When SnSeS in Imma is calculated with HSE06@PBE, the computed band gap is 1.0 eV. When SnSeS (alloy, P-3m1) is measured, the band gap is 1.59 eV (nanostructure, diffuse reflectance). When a neutral Ca vacancy in CaCuO2 in P4/mmm (32-atom cell) is calculated with r2SCAN, the mean outward shift of the defect site's first shell of neighbours is 0.133 Å and the largest shift of a host atom is 0.143 Å. We ran r2SCAN0 on Sc4InGa3N8 (scandium indium gallium nitride) in P2/m and found that its computed band gap is 2.9 eV. When TaW2 in P-3m1 is calculated with PBE, the density of states within about 0.2 eV of the Fermi level is 0.448 states/eV per atom. When LiScBi2O7 (lithium scandium bismuth oxide) in C2 is calculated with PBEsol0 (remark: doubtful), the computed widest gap near the Fermi level is 2.603 eV. When a nitrogen-on-oxygen substitution (NO) (next to 2 Ca and 2 Zn) in CaZn3O4 (calcium zinc oxide) in Amm2 (6.25% N) is calculated with PBEsol, the net spin moment of the cell is 1 μB and the largest spin moment on one atom is 0.579 μB. We ran PBEsol+D3(BJ) on an atomically thin sheet of hexagonal gallium telluride (3 layers) and found that its ionization energy is 4.5 eV. Measurements on GaTe (C2/m) find an ionisation energy of 4.95 eV. We ran PBEsol on Cu3NbSe2S2 in Cmm2 and found that its volume is 21 Å³ per atom. We ran rev-vdW-DF2 on a neutral vacant molybdenum site (VMo) in WMoSe4 (tungsten molybdenum selenide) in P-3m1 (36-atom cell, from the pure elements) and found that its formation energy is 5.2 eV. When SiCO4 in C2221 is calculated with r2SCAN, the volume is 10 Å³ per atom. When the (1 0 0) surface plane of TaMo intermetallic in Cmmm (11.3 Å film) is calculated with r2SCAN, the density of states at the Fermi level is 1.016 states/eV per atom. We ran HSE06 on a sheet of HfSnS2Se2 in Pm (2 layers) (remark: doubtful: the step to a band edge, which was taken from another method's bands, may not hold here) and found that its ionization energy is 6.5 eV.